Task: estimate the GW (G₀W₀@r2SCAN) result for AlInP$_{2}$ (P$\bar{4}$m2).
Answer: computed direct band gap 2.63 eV, Z factor at the valence band edge 0.77, CBM quasiparticle weight Z 0.80, computed band gap including spin-orbit coupling 2.40 eV and computed E$_{g}$^dir (with SOC) 2.60 eV
In the lab, Al0.5In0.5P (alloy, F-43m) shows a smallest direct gap of 2.69 eV (film, 5 K). In the lab, In0.5Al0.5P (zincblende random alloy, F-43m) shows a smallest direct gap of 2.6 eV (film, low-temperature optical absorption).

Task: estimate the r2SCAN+rVV10 result for Y4RuCl4 (C2/c).
Answer: computed direct band gap 0.71 eV